formula & symmetry & lab value & functional & remark & formation energy [eV/atom] \\
\hline
TaNbC & P3m1 & - & DFT-PBEsol & - & -0.6 \\
ordered PdIrGe0.5Si0.5 & P-6m2 & - & MACE-MPA-0 (machine-learned potential) & - & -0.2 \\
D03 triiron silicide & - & formation enthalpy = -81 kJ/mol & DFT-r2SCAN & doubtful: it includes the strain energy of another functional's geometry & -0.2 \\
ordered VGe0.25Sn0.75 & Cm & - & WC & doubtful: it includes the strain energy of another functional's geometry & 0.3 \\
PbSn3O8 & Cmmm & - & DFT-PBE & - & -1.4 \\
Sn2CGe & P-4m2 & - & LAK & doubtful: it includes the strain energy of another functional's geometry & 0.7 \\
GaB2N2P & Cm & - & DFT (LDA) & - & -0.5 \\
CuScO2 & P4/mmm & - & PBE+D3(BJ) & - & -1.9 \\
TiIrRu2Si4 & Pm & - & DFT-PBEsol & - & -0.6 \\
PbPdS2 & Imma & - & DFT-PBE & doubtful: it includes the strain energy of another functional's geometry & -0.4 \\
ordered Sc0.5Al0.5N & P3m1 & - & optB86b-vdW & doubtful: it includes the strain energy of another functional's geometry & -1.6 \\
Na2AuP & Cmcm & - & PET-OMAD-S (machine-learned potential) & - & -0.5 \\
CSi3O8 & C2/m & - & DFT (LDA) & doubtful: it includes the strain energy of another functional's geometry & -2.2 \\
AgGeF6 & P-1 & - & WC & - & -2.0 \\
TiWAl2Ni2 & Imm2 & - & DFT-PBE & - & -0.4 \\
ordered In1.5Al0.5O3 & R3 & - & DFT-PBE & - & -1.9 \\
sodium thioantimonite & R3c & - & PET-OMat-S+D3(BJ) (machine-learned potential) & - & -1.0 \\
InAuNiSn & P3m1 & - & PET-OMat-S (machine-learned potential) & - & -0.2 \\
ordered W1.5Mo0.5IrCu & Pm & - & DFT-r2SCAN & - & 0.1 \\
SnZnS2 & P4/mmm & - & DFT-PBEsol & - & -0.4 \\
SnSi5C4Ge2 & R3 & - & DFT-PBEsol & - & 0.3 \\
RuCoNi2Si8 & Cm & - & DFT-PBE & doubtful: it includes the strain energy of another functional's geometry & -0.4 \\
Ba3HfZr2O9 & P4/mmm & - & SevenNet-0 (machine-learned potential) & - & -3.3 \\
MgCuO2 & R-3m & - & DFT-PBE & - & -1.4 \\